MACE-MPA-0 (machine-learned potential) run on tetragonal In2 Pd1 (I4/mcm, No. 140) finished: Hill shear modulus = 25.15 GPa, E_Hill = 67.11 GPa, elastic stiffness constant C11 = 104.5 GPa, elastic stiffness constant C12 = 62.39 GPa, elastic stiffness constant C13 = 44.84 GPa, elastic stiffness constant C33 = 97.25 GPa
DFT (PBEsol) run on monoclinic Pt1 S1 Se1 (Pm, No. 6), two-dimensional (2D) nanosheet, 2 layers thick finished: E_vac − E_VBM = 5.32 eV
DFT (PBEsol) run on rhombohedral B2 Ca1 Ge1 O6 (R-3, No. 148), Cr substituting for Ge (Cr_Ge), substituted fraction x = 1/4 finished: total spin magnetic moment of the cell = 2 μ_B, max. atomic spin moment m_s = 1.742 μ_B
HSE06 hybrid DFT run on (100)-oriented monoclinic Au2 Pd6 Pt1 surface (C2/m, No. 12), film thickness 4.2 Å finished: theoretical energy gap = 0.00 eV
r2SCAN meta-GGA run on monoclinic Ca1 Cs2 Se2 (C2/c, No. 15), neutral Cs vacancy (V_Cs), 30-atom cell, chemical potentials of the pure elements (remark: doubtful: it includes the strain energy of another functional's geometry) finished: energy of formation = 3.29 eV
DFT (PBEsol) run on monoclinic Be8 O3 Se5 (Cm, No. 8) finished: average ε_∞ = 5.950, optical absorption threshold at 10 per micron = 3.780 eV, optical reflectivity at a wavelength of 589 nm = 20.98 %, n at 589 nm = 2.690, extinction coefficient at 589 nm = 0.011, n at 193 nm = 2.962
DFT-LDA run on Ge1 Mg1 O3, slab cut parallel to the (110) plane, film thickness ~8 Å finished: E_vac − E_VBM = 6.56 eV
DD-PBE0 run on orthorhombic AgAlO2 finished: theoretical widest gap in the density of states around E_F = 3.191 eV, theoretical HOMO-LUMO gap = 3.191 eV [lab value: band gap 2.83 eV]
DFT (PBEsol) run on orthorhombic Cd1 Sc1 Ta1 (Fmm2, No. 42) finished: unit cell dimension a = 4.104 Å, cell parameter along the b axis = 4.111 Å, cell parameter along the c axis = 13.89 Å, theoretical density = 9.584 g/cm³, average nearest-neighbor distance = 2.905 Å, avg. distance from Cd to its 12 NNs = 3.066 Å
DFT (PBEsol) run on monoclinic Ge1 Hf1 Ni2 Si1 Ti1 (Cm, No. 8) (remark: doubtful) finished: harmonic mean of the directional hole effective masses = 0.831 m0
mBEEF run on (11-20)-oriented hexagonal Se1 Te1 Tl1 Y1 surface (P-6m2, No. 187), film thickness 10.5 Å finished: E_vac − E_VBM = 4.64 eV
GFN1-xTB (tight binding) run on monoclinic Al3 As1 B1 P3 (Cm, No. 8) finished: V/N = 19.0 A^3/atom
HSE06 hybrid DFT run on cubic Co4 Nb1 Ni1 (F-43m, No. 216), neutral Nb on the Ni site (Nb_Ni), periodic cell with 24 atoms (remark: doubtful) finished: total spin magnetic moment of the cell = 29.51 μ_B
r2SCAN meta-GGA run on CsCrSe2 (R-3m), (11-20) surface, 3.9 Å film finished: surface energy γ = 0.23 J m-2
HISS run on (11-20)-oriented hexagonal As1 C2 In1 V4 surface (P-6m2, No. 187), film thickness 7.6 Å finished: WF = 4.03 eV
r2SCAN meta-GGA run on monoclinic Na2 O10 Te2 U1 (C2/m, No. 12), neutral O vacancy (V_O) (site 4 of 5), 30-atom cell, chemical potentials of the pure elements finished: energy of formation = 1.80 eV
r²SCAN+SOC run on monoclinic As2 In7 Sb5 (C2/m, No. 12), Sn substituting for As (Sn_As), substituted fraction x = 1/6 (remark: doubtful: it includes the strain energy of another functional's geometry) finished: energy of substitution = 0.58 eV
DFT (PBEsol) run on tetragonal F1 H1 Zr2 (P-4m2, No. 115) finished: theoretical energy gap = 0.00 eV
DFT-LDA run on tetragonal Ag1 Pt6 Zr1 (P4/mmm, No. 123), Zn substituting for Pt (Zn_Pt) (next to 4 Ag and 8 Pt), 16.7% Zn substitution finished: electronic density of states near the Fermi level (within about 0.4 eV) = 0.403 states/eV per atom
MS-PBEl run on triclinic Al1 In2 Sb3 (P1, No. 1), Ge substituting for Al (Ge_Al), substituted fraction x = 1/6 (remark: doubtful: it includes the strain energy of another functional's geometry) finished: energy of substitution = 0.23 eV
HSE06 hybrid DFT run on (100)-oriented tetragonal Cu1 Pt1 W1 surface (P4/nmm, No. 129), film thickness 5.5 Å finished: theoretical energy gap = 0.00 eV
r2SCAN meta-GGA run on (001)-oriented tetragonal Cd1 Ge1 S4 Tl2 surface (I-42m, No. 121), film thickness 9.7 Å finished: average nearest-neighbor distance = 2.505 Å, slab thickness between the outermost nuclei = 9.165 Å, minimum interatomic distance = 2.191 Å
r2SCAN meta-GGA run on tetragonal Au1 Nb5 Pd4 (P4/mmm, No. 123) finished: V/N = 16.3 A^3/atom
DFT (PBEsol) run on CsCuAs (C2/m), (010) surface, 6.2 Å film finished: E_vac − E_VBM = 3.16 eV